First-principles data

At the r2SCAN level, Rb2ThAu2Te4 (C2/m) shows a volume of 37 Å³/atom. According to HSE06, monoclinic CrV3Zr4Ge4 (C2/m) has a volume of 16 Å³/atom. At the PBEsol level, monoclinic Sc4AsP2Bi (P2/m) shows a volume of 20 Å³/atom. At the SG4 level, PdSnS2 (R-3m) shows a volume of 18 Å³/atom. At the PBEsol level, cubic WGe (P2_13) ([111] axis strained uniaxially by -3%) shows a volume of 15 Å³/atom. According to PBEsol, monoclinic Be4Si3CN8 (C2) ([001] axis strained uniaxially by -2.4%) has a volume of 8 Å³/atom. According to LDA, GaVO4 (I-4) has a volume of 20 Å³/atom. According to WC, cubic La4As (Pm-3m) has a volume of 38 Å³/atom. At the PBEsol level, trigonal HfSiC2 (P3m1) ([0001] axis strained uniaxially by +1%) shows a volume of 13 Å³/atom. At the r2SCAN+D3(BJ) level, RbSc2Cl7 (Cmmm) (-1.5% biaxial strain in the (001) plane) shows a volume of 25 Å³/atom. At the r2SCAN level, tetragonal calcium disulphide (I4/mcm) shows a volume of 21 Å³/atom. According to HSE06, CuZn3Te4 (P-43m) (-1% biaxial strain in the (110) plane) has a volume of 28 Å³/atom. At the PBEsol level, tetragonal Cu4Mg2Ca (I4/mmm) shows a volume of 16 Å³/atom. According to rVV10, trigonal SnTi2S2Se4 (P3m1) has a volume of 23 Å³/atom. According to r2SCAN, orthorhombic Al6Ga3ZrHf2 (Fmmm) has a volume of 17 Å³/atom. At the PBEsol level, hexagonal VZrTaN3 (P-6) shows a volume of 11 Å³/atom. At the AM05 level, orthorhombic Ru2Ti2C3N (Cmmm) shows a volume of 10 Å³/atom. At the MACE-MPA-0 (machine-learned potential) level, tetragonal ZnSc2GeN4 (I-4) shows a volume of 13 Å³/atom. According to r2SCAN+SOC, tetragonal ordered In0.5Al0.5Sb0.25As0.75 (P-4m2) has a volume of 27 Å³/atom. At the HISS level, HfRuIrSi2 (I-4m2) shows a volume of 15 Å³/atom. According to LDA, tetragonal lead monoxide (I4/m) has a volume of 21 Å³/atom. Measurements on PbO (P4/nmm) find a volume of 19.84 Å³/atom (diffraction). According to HSE06, tetragonal Ga4BAs5 (I-4m2) has a volume of 21 Å³/atom. According to r2SCAN, orthorhombic strontium monoaluminate (Pnma) (P = 10 GPa) has a volume of 10 Å³/atom. Experimentally, SrAl2O4 (P21) at ambient pressure has a volume of 13.71 Å³/atom (diffraction). At the r2SCAN level, Sr2CoIrIn4 (Amm2) shows a volume of 24 Å³/atom. According to HSE06, orthorhombic CuLi4NBrCl (Imm2) has a volume of 16 Å³/atom. According to PET-OMAD-S+D3(BJ) (machine-learned potential), monoclinic ordered MoSSe0.5Te0.5 (Cm) ((100) plane strained biaxially by -1%) has a volume of 18 Å³/atom. At the PBEsol level, cubic GaAuZr6 (Pm-3) shows a volume of 20 Å³/atom. According to r2SCAN, monoclinic Y2MgF8 (C2/m) has a volume of 13 Å³/atom. At the r2SCAN level, monoclinic Mg2BN2Br (C2/c) (P = 4 GPa) shows a volume of 15 Å³/atom. At the r2SCAN level, monoclinic HgBeS2 (Cm) shows a volume of 19 Å³/atom. According to LDA, BaPb2O3 (Immm) has a volume of 18 Å³/atom. At the PET-OMAD-S (machine-learned potential) level, cubic Al4NiY3 (Im-3m) shows a volume of 20 Å³/atom.